Cd3O2S (space group Cc), (010) surface plane, 11.3 Å thick film
functional: HSEsol
theoretical minimum direct band gap: 1.619 eV

MgIn2Se4 (magnesium indium selenide) (space group I-42m), (101) surface plane, 15.5 Å thick film
functional: r2SCAN
theoretical minimum direct band gap: 1.396 eV

CsLiTiF6 (space group P312)
functional: r2SCAN
theoretical minimum direct band gap: 5.409 eV

AgGaTe2 (silver gallium telluride) (space group R3m), (11-20) surface plane, 11.1 Å thick film
functional: HSE06
theoretical minimum direct band gap: 0.887 eV
measured: bulk AgGaTe2 (I-42d): band gap 1.32 eV

CsPSSe2 (space group Immm)
functional: HSE06
theoretical minimum direct band gap: 2.411 eV

Lu2Zr2O7 (space group C2/m)
functional: PBEsol
theoretical minimum direct band gap: 4.276 eV

FrLi2As (space group Pmmn), (010) surface plane, 7.0 Å thick film
functional: HSE06
theoretical minimum direct band gap: 1.391 eV

Mg2ZnS2Se (space group Cmc2_1), (110) surface plane, 6.0 Å thick film
functional: PBEsol
theoretical minimum direct band gap: 3.040 eV

RaAs2O6 (space group P-31m)
functional: HSE06
theoretical minimum direct band gap: 5.577 eV

CaBiS2Cl (space group C2/m), (100) surface, 6.6 Å film
functional: HSE06
theoretical minimum direct band gap: 2.223 eV

PbSe (lead selenide) (space group P6_3/mmc), (10-10) surface plane, 10.9 Å thick film
functional: r2SCAN+rVV10
theoretical minimum direct band gap: 0.470 eV
measured: bulk PbSe (rocksalt, Fm-3m): smallest direct gap 0.29 eV (300 K)

KNaPdSe2 (space group Cmc2_1), (110) surface plane, 10.7 Å thick film
functional: HSE06
theoretical minimum direct band gap: 0.304 eV

Sb2Te3 (space group P-3m1), sheet, 3 layers
functional: optB88-vdW
theoretical minimum direct band gap: 0.431 eV

CsAcSSe (space group R3m)
functional: HSE06
theoretical minimum direct band gap: 3.710 eV

Hg3SSe2 (space group Cmc2_1), (100) surface plane, 19.2 Å thick film
functional: N12-SX
theoretical minimum direct band gap: 0.740 eV

MgZnS2 (space group P3m1), (11-20) surface plane, 3.9 Å thick film
functional: mBEEF
theoretical minimum direct band gap: 4.010 eV

Pb4CdS5 (space group Immm), (100) surface plane, 4.1 Å thick film
functional: HSE06
remark: doubtful: the cells may differ in a second way, such as a distortion that only some of them made, so their differences needn't come from the stated change
theoretical minimum direct band gap: 2.455 eV

HfPtSe2Te2 (space group Cm), nanosheet, 3-layer-thick film
functional: HSE06+D3(BJ)
theoretical minimum direct band gap: 0.799 eV

Ca2Ta2O7 (calcium pyrotantalate) (space group C2/m), (110) surface plane, 10.9 Å thick film
functional: HSE06
theoretical minimum direct band gap: 5.663 eV

CdTe (space group P42/mnm), (100) surface, 11.9 Å film
functional: vdW-DF-cx
theoretical minimum direct band gap: 1.411 eV
measured: bulk CdTe (F-43m): band gap 1.5 eV (bulk)

In2HfO5, (001)-oriented slab, ≈11-Å-thick layer with the outermost In substituted by Ga, indices in the ordered crystal's lattice basis
functional: HSE06
theoretical minimum direct band gap: 3.832 eV

MgCd4Se2Te3 (space group Cm), (010) surface plane, 6.7 Å thick film
functional: PBEsol
theoretical minimum direct band gap: 1.652 eV

SnGeTe2 (space group Pmc2_1), nanosheet, layer count 1
functional: LDA
theoretical minimum direct band gap: 0.950 eV

KNaHg2Br6 (space group R-3)
functional: HSE06
theoretical minimum direct band gap: 3.235 eV

InAlNSb (space group P3m1), (11-20) surface plane, 3.9 Å thick film
functional: HSE06
theoretical minimum direct band gap: 2.346 eV

SrS3 (space group P-421m), (100) surface, 6.7 Å film
functional: evGW0@PBEsol
theoretical minimum direct band gap: 3.860 eV

TiP2S6 (space group R3), nanosheet, 2-layer-thick film
functional: LDA
theoretical minimum direct band gap: 1.337 eV

MgCu2Se2 (space group R-3m), (11-20) surface plane, 11.7 Å thick film
functional: optB86b-vdW
theoretical minimum direct band gap: 0.493 eV

CuNiSbS3 (space group P212121)
functional: HISS
theoretical minimum direct band gap: 2.177 eV

CuC2NH2Br (space group P-1), sheet, 2 layers
functional: HSE06+D3
theoretical minimum direct band gap: 2.307 eV

CdHg4S2Se3 (space group Imm2), (100) surface plane, 8.5 Å thick film
functional: HSE06
theoretical minimum direct band gap: 1.500 eV

Cs2KIrH6 (space group Fm-3m)
functional: MGGAC
theoretical minimum direct band gap: 3.525 eV